Simulation summary

According to DFT-LDA, Si substituting for N in ScGaN2 (R-3m) (1 in 14) (remark: doubtful) has a net spin moment of the cell of 0.296 μB and a largest spin moment on one atom of 0.042 μB.
At the SevenNet-l3i5 (machine-learned potential) level, a freestanding sheet of Hf2Zr2Te4Se3S shows an energy of mixing from Hf2Zr2Se3S5 and Hf2Zr2Te5Se3 as such sheets of 1.283 meV/atom.
At the DFT (PBE) level, a (11-20)-oriented surface of Si3GeSn2 (No. 156) (8.4 Å film, hydrogen-capped) shows a surface energy relative to the bulk and H2 molecules of 0.150 J/m².
According to rev-vdW-DF2, Si6Ge2CSn3 (No. 8) has a formation energy of 0.33 eV/atom.
According to r2SCAN+D3(BJ), tetradymite-type Bi2SeTe2 has a lattice constant a of 4.303 Å, a lattice constant c of 30.81 Å, a density of 7.584 g/cm³, a mean distance to the nearest neighbour of 3.053 Å and a mean spacing of the layers of 10.27 Å. In the lab, it shows a = 4.284, c = 29.669 Å (X-ray diffraction) and a density of 8.08 g/cm³ (kawazulite, calculated from X-ray cell).
According to HSE06 hybrid DFT, a neutral N vacancy (site 4 of 6) in GaAl5N6 (Cm) (24-atom cell) (remark: doubtful) has a net spin moment of the cell of 0.000 μB and a largest spin moment on one atom of 0.000 μB.
According to DFT (PBEsol), a (11-20)-oriented surface of Li4Cl3Br (No. 166) (3.7 Å film) has an ionization energy of 6.55 eV.
At the DFT (PBE) level, Hg3Zn3Te5Se (No. 157) shows an energy of mixing from HgZnSe2 and HgZnTe2 in the P3m1 structure of 10.38 meV/atom.
According to DFT-LDA, the (101) surface of ThCr2Si2-type BaRh2As2 (I4/mmm) (3.8 Å film) has a work function of 4.55 eV.
According to HSE06@PBE, a neutral missing O atom (site 2 of 8) in InGa3GeO8 (No. 1) (26-atom cell) has a theoretical widest gap near the Fermi level of 3.034 eV and a theoretical gap between filled and empty levels of 3.034 eV.
According to SevenNet-0 (machine-learned potential), ScGa2PO7 (Cm) has a highest zone-centre vibration of the computed cell of 1037 cm⁻¹.
According to DFT (PBE), a (10-10)-oriented surface of Al6SbAs5 (No. 157) (6.1 Å film) has an electron affinity of 4.33 eV.
At the HSE06 hybrid DFT level, CuTaS3 (Pnma) (remark: doubtful: the step to a band edge, which was taken from another method's bands, may not hold here) shows a theoretical band gap of 1.08 eV. Experimentally, it has an optical gap of 1.0 eV (roughly, at an unstated temperature, by diffuse reflectance, on a powder).
At the r2SCAN meta-GGA level, a neutral missing Al atom in C15 CaAl2 (No. 227) (24-atom cell) shows a density of states within about 0.4 eV of the Fermi level of 0.457 states/eV per atom.
According to DFT (PBE), a (001)-oriented surface of AlCu (No. 59) (15.5 Å film) has a surface energy of 1.28 J/m2.
At the rev-vdW-DF2 level, Ta substituting for Zr in ZrPtS2Se2 (P3m1) (1 in 4) shows a substitution energy of 1.81 eV.
According to DFT (PBE), the (001) surface of NiWO4 (P2/c) (7.4 Å film) has a surface energy of 0.95 J/m2.
At the mBJ level, Hf3Ge3N8 (Imm2) shows a theoretical widest gap near the Fermi level of 1.759 eV and a theoretical gap between filled and empty levels of 1.759 eV.
At the BLYP level, Pb substituting for Al (next to 4 Ag and 8 Al) in AgAl3 (Cmmm) (1 in 24) shows a density of states within about 0.4 eV of the Fermi level of 0.346 states/eV per atom.
At the DFT (PBE) level, a (11-20)-oriented surface of ZrSiC2 (No. 156) (8.3 Å film) shows a work function of 3.94 eV.
According to DFT (PBE), a (110)-oriented surface of ScAlN2 (No. 123) (4.3 Å film) has an ionization energy of 3.54 eV.
According to r2SCAN meta-GGA, a neutral missing Al atom (site 2 of 2) in ScAl2InO6 (No. 146) (40-atom cell, from the pure elements) has a formation energy of 13.01 eV.
At the DFT (PBE) level, Pt2CdSn (No. 187) shows a formation energy of -0.39 eV/atom.
According to SCAN, a freestanding sheet of W3Se4S2 has an electron affinity of 3.70 eV.
At the DFT (PBE) level, a (010)-oriented surface of Ca2PdCd (No. 38) (8.3 Å film) shows a density of states within about 0.2 eV of the Fermi level of 0.594 states/eV per atom.
At the r2SCAN meta-GGA level, a neutral missing B atom in Re7B3 (No. 186) (40-atom cell, B-rich) (remark: doubtful: it includes the strain energy of another functional's geometry) shows a formation energy of 1.11 eV.
At the r2SCAN+D3(BJ) level, a freestanding sheet of VS2 (No. 164) (4 layers) shows a density of states within about 0.2 eV of the Fermi level of 0.730 states/eV per atom.
According to DFT-LDA, a neutral Ta antisite on the Zr site in HfTa2ZrSi4 (No. 25) (32-atom cell) has a density of states within about 0.4 eV of the Fermi level of 0.461 states/eV per atom.
According to PBE+D3(BJ), substitutional P on the Se site (site 2 of 3) in BiSb3Se3Te3 (No. 8) (1 in 9) (remark: doubtful) has a net spin moment of the cell of 0.266 μB and a largest spin moment on one atom of 0.020 μB.
At the PBE+rVV10L level, epsilon-Ti2N (No. 136) shows a density of states within about 0.2 eV of the Fermi level of 0.491 states/eV per atom.
At the DFT (PBEsol) level, ScGaO3 (No. 155) shows a shear modulus (Hill average) of 83.96 GPa, a Young's modulus (Hill average) of 221.1 GPa, an elastic constant C11 of 338.5 GPa, an elastic constant C12 of 162.0 GPa, an elastic constant C13 of 131.8 GPa and an elastic constant C33 of 289.2 GPa.
According to r2SCAN meta-GGA, Ga at a substitutional site in C (No. 206) (1 in 32) has a lattice constant a of 4.558 Å and a change in volume per atom of 5.802 %.